Computed values

Compound; Symmetry; Case; Method; Volume per atom [Å^3/atom]; experiment
SnCl4; P2/c; -; PBE+D3(BJ); 27.2; -
trigonal I1 K1 Pt1 S6; P312; -; MACE-MPA-0 (machine-learned potential); 30.0; -
tetragonal C2 Ga2 In1; I4/mmm; -; PBEsol; 13.2; -
orthorhombic Au1 Cu5 Sn2; Amm2; -; PBEsol; 14.8; -
TaCuAl2; I4/mmm; -; WC; 15.2; -
orthorhombic Mo1 O9 W2; Cmmm; +1% (001) biaxial strain; MACE-MPA-0 (machine-learned potential); 15.9; -
tetragonal Ag1 Br1 S1 Sr1; P4/nmm; -; SevenNet-0 (machine-learned potential); 26.7; -
In3Li5O4; C2/m; -; WC; 14.9; -
sulvanite-type copper tantalum selenide; P4̄3m; under uniaxial strain of +0.8% in the [111] direction; LDA+U; 21.3; -
tetragonal niobia (Nb₂O₅); I4/mmm; -; LDA; 18.5; Nb2O5 (C2/c): volume = 11.91 Å³/atom (diffraction)
tetragonal Ge1 O4 Y2; I4/mmm; -; PBEsol; 13.1; -
tetragonal Fe1 Ni3; I4/mmm; under uniaxial strain of +0.75% in the [110] direction; EAM (force field); 10.5; unstrained Fe1 Ni3 (Pm-3m): volume = 11.14 Å³/atom (diffraction)
Pb4SnSe5; I4/mmm; +0.8% biaxial strain in the (001) plane; LDA; 28.2; -
rhombohedral Cd3 Pb1 Te4; R3m; -; LDA; 36.0; -
rhombohedral Li2 Nb1 S6 V1; R3̄; -; PBEsol; 17.2; -
Pb3P2As4Cl4; P3m1; -; LDA; 24.1; -
monoclinic Mo2 S7 Se1 W2; Pm; under uniaxial strain of -1% in the [010] direction; PBE+D3(BJ); 17.5; -
tetragonal O6 Sr2 Ti1 Zr1; P4mm; -; CHGNet 0.3.0 (machine-learned potential); 13.7; -
TiWCO; R3m; -; PET-MAD-S 1.6 (machine-learned potential); 10.7; -
tetragonal Al1 In1 N3 Y1; P4mm; -; MACE-MPA-0 (machine-learned potential); 12.5; -
tetragonal Be1 Cd1 P4 Si2; I4̄; at a pressure of 4 GPa; PET-MAD-S 1.6 (machine-learned potential); 18.2; -
TiHfCN; R3m; -; revTPSS; 10.9; -
BaVO2S; Pmm2; +0.75% uniaxial strain along [010]; PBEsol; 17.0; -
hexagonal Ag1 C1 N1 S1; P6₃mc; -; PBEsol; 21.6; Ag1 C1 N1 S1 (C2/c): volume = 18.00 Å³/atom (293 K, diffraction)
rhombohedral Al1 Ga2 In1 S6; R3; -; PBEsol; 18.7; -
tetragonal Al1 Co1 Ru1 Sn1; P4mm; +1% (001) biaxial strain; CHGNet 0.3.0 (machine-learned potential); 14.5; -
monoclinic Br3 Cl3 Cs2 Ge2; Cm; -; LDA; 29.6; -
tetragonal tantalum dioxide bromide (TaO₂Br); P4/mmm; -; PBE; 20.1; -
monoclinic Al1 As1 In3 Sb3; Pm; -; MACE-MPA-0 (machine-learned potential); 32.6; -
bct elemental tin; I4/mmm; under uniaxial strain of -3.6% in the [100] direction; GFN1-xTB (tight binding); 20.3; unstrained Sn (I4/mmm): volume = 29.51 Å³/atom (diffraction)
tetragonal zirconium oxide; -; -; PBEsol+U; 11.1; volume = 11.13 Å³/atom (diffraction)
tetragonal Ca1 F4 Mg1; P4/mmm; -; PBE; 12.3; -